We ran r2SCAN meta-GGA on Mg3Mn4Fe9As8 (P4mm) and found that its largest atomic moment is 4.04 μB, its magnetisation is 0.24 T, its size of the spin polarisation at Fermi level is 66 % and its lead of parallel spins over the best other order is -96 meV per magnetic atom. We ran r2SCAN meta-GGA on AgAs2O6 (P3112) and found that its largest atomic moment is 0.47 μB, its magnetisation is 0.00 T and its lead of parallel spins over the best other order is -23 meV per magnetic atom. When Sc4Co2Cd2In3 (P2/m) is calculated with r2SCAN meta-GGA (remark: the magnetic order is undecided), the largest atomic moment is 1.26 μB, the magnetisation is 0.00 T, the size of the spin polarisation at Fermi level is 0.0 % and the lead of parallel spins over the best other order is 0.0 meV per magnetic atom. When Co2Si5O12 (P222) is calculated with r²SCAN+U, the largest atomic moment is 2.51 μB, the magnetisation is 0.00 T and the lead of parallel spins over the best other order is -10 meV per magnetic atom. When Li3Ag2F10 (Cmm2) is calculated with r2SCAN meta-GGA, the largest atomic moment is 0.38 μB, the magnetisation is 0.00 T and the lead of parallel spins over the best other order is -30 meV per magnetic atom. We ran r²SCAN+U on manganese(III) fluoride (MnF3) (Cmmm) and found that its largest atomic moment is 3.46 μB, its magnetisation is 0.77 T, its size of the spin polarisation at Fermi level is 100 % and its lead of parallel spins over the best other order is 20 meV per magnetic atom. In the lab, MnF3 (monoclinic, C2/c) shows an ordered moment of 4 μB (for Mn, neutron diffraction). When Sr2CoO3Cl (I4mm) is calculated with HSE06 hybrid DFT, the largest atomic moment is 2.79 μB, the magnetisation is 0.00 T and the lead of parallel spins over the best other order is -190 meV per magnetic atom. When Sr2CoO3Cl (P4/nmm) is measured, the ordered moment is 2.82 μB (for Co, 3 K, neutron powder diffraction). We ran r²SCAN+U+rVV10 on K3NaFeCl6 (P-1) (remark: the magnetic order is undecided) and found that its largest atomic moment is 3.62 μB, its magnetisation is 0.00 T and its lead of parallel spins over the best other order is 0.0 meV per magnetic atom. We ran r2SCAN meta-GGA on Na2FeSiSe4 (I-4) and found that its largest atomic moment is 3.34 μB, its magnetisation is 0.00 T and its lead of parallel spins over the best other order is -2 meV per magnetic atom. We ran r2SCAN meta-GGA on Mn3Co6Sn2As (Cmcm) and found that its largest atomic moment is 3.44 μB, its magnetisation is 1.22 T, its size of the spin polarisation at Fermi level is 62 % and its lead of parallel spins over the best other order is 87 meV per magnetic atom. We ran r2SCAN meta-GGA on Co6Pt2H (P-3m1) and found that its largest atomic moment is 1.89 μB, its magnetisation is 1.42 T, its size of the spin polarisation at Fermi level is 48 % and its lead of parallel spins over the best other order is 132 meV per magnetic atom. When AgPbCu2Pd3O8 (C2/m) is calculated with r2SCAN meta-GGA, the largest atomic moment is 0.53 μB and the magnetisation is 0.00 T. When rutile MoO2 (P42/mnm) is calculated with r²SCAN+U, the largest atomic moment is 1.24 μB, the magnetisation is 0.67 T, the size of the spin polarisation at Fermi level is 100 % and the lead of parallel spins over the best other order is 95 meV per magnetic atom. We ran r2SCAN meta-GGA on Cr2Ir3B4 (Cmmm) and found that its largest atomic moment is 1.76 μB, its magnetisation is 0.00 T, its size of the spin polarisation at Fermi level is 0.0 % and its lead of parallel spins over the best other order is -94 meV per magnetic atom. When TiTeI (R3m) is calculated with r²SCAN+rVV10 (remark: the magnetic order is undecided), the largest atomic moment is 0.89 μB, the magnetisation is 0.00 T and the lead of parallel spins over the best other order is -1 meV per magnetic atom. When Ba2FeUO6 (I4/mmm) is calculated with r²SCAN+U, the largest atomic moment is 3.42 μB, the magnetisation is 0.00 T and the lead of parallel spins over the best other order is -2 meV per magnetic atom.